When SbI3Br2Cl6 (P-1) is calculated with DD-RSH-CAM, the calculated lowest direct band-gap energy E<sub>dir</sub> is 3.087 eV.
We ran r²SCAN on Rh<sub>2</sub>Co<sub>3</sub>Ni (C2/m, monoclinic) (+1% strain applied along the [001] axis) and found that its volume per atom is 12.1 Å3/atom.
We ran HSE06+D3(BJ) on 2H-TaSe<sub>2</sub> (P6<sub>3</sub>/mmc, hexagonal) (+1.12% shear, axes [1-100] and [0001]) and found that its softest optical mode frequency at q = 0 (negative if unstable) is 22.45 cm⁻¹.
When epsilon-Ni<sub>3</sub>N (-1.2% isotropic strain within the (10-10) plane) is calculated with PET-OMAD-S (machine-learned potential), the softest optical mode frequency at q = 0 (negative if unstable) is 162.2 cm⁻¹.
When YZnNiGe<sub>2</sub> (F222, orthorhombic) is calculated with PBEsol, the volume per atom is 16.4 Å3/atom.
We ran optB88-vdW on fluorite-type SrCl<sub>2</sub> (Fm-3m, cubic) (-1.5% isotropic strain within the (001) plane) and found that its volume per atom is 27.9 Å3/atom. Experimentally, unstrained SrCl2 (Fm-3m) has a volume of 28.23 Å³/atom (diffraction).
When Ba<sub>2</sub>SH<sub>2</sub> (I4/mmm, tetragonal) is calculated with LDA, the electron effective mass is 0.50 m0.
When MgPdF6 (Fm-3m) is calculated with PBEsol, the bulk modulus B<sub>0</sub> is 79 GPa.
We ran r²SCAN on BaCaSe2 (P63/mmc) (on the lattice of BaCaS2) and found that its static dielectric constant is 9.7.
We ran r²SCAN on Ba<sub>2</sub>In<sub>2</sub>O<sub>5</sub> (P2<sub>1</sub>/c, monoclinic) and found that its softest optical mode frequency at q = 0 (negative if unstable) is -91.63 cm⁻¹.
When AgZn<sub>2</sub>AlO<sub>4</sub> (I-42m, tetragonal) is calculated with SevenNet-0 (machine-learned potential), the volume per atom is 12.7 Å3/atom.
When Sn3Ge3S2Se2Te2 (Cm) is calculated with PBEsol, the E<sub>form</sub> is -0.28 eV per atom.
We ran HSEsol on BaCu<sub>2</sub>O<sub>3</sub> (Cmmm, orthorhombic) and found that its volume per atom is 14.5 Å3/atom.
When TiPtNi<sub>2</sub> (Cmcm, orthorhombic) is calculated with WC, the electronic density of states near the Fermi level (within about 0.2 eV) is 0.297 states/eV per atom.
When FeRu<sub>2</sub>In (R-3m, rhombohedral) is calculated with optB88-vdW, the electronic density of states near the Fermi level (within about 0.4 eV) is 0.914 states/eV per atom and the maximum local spin moment is 2.791 Bohr magnetons.
When IrSb (P6<sub>3</sub>/mmc, hexagonal) (+2.4% strain applied along the [1-100] axis) is calculated with PBEsol, the electronic density of states near the Fermi level (within about 0.2 eV) is 0.494 states/eV per atom, the mean Fermi velocity ⟨v<sub>F</sub>⟩ is 7.218 10⁵ m/s, the energy difference ΔE with respect to the unstrained lattice is 4.193 meV per atom and the tension-positive uniaxial stress is 2.951 GPa.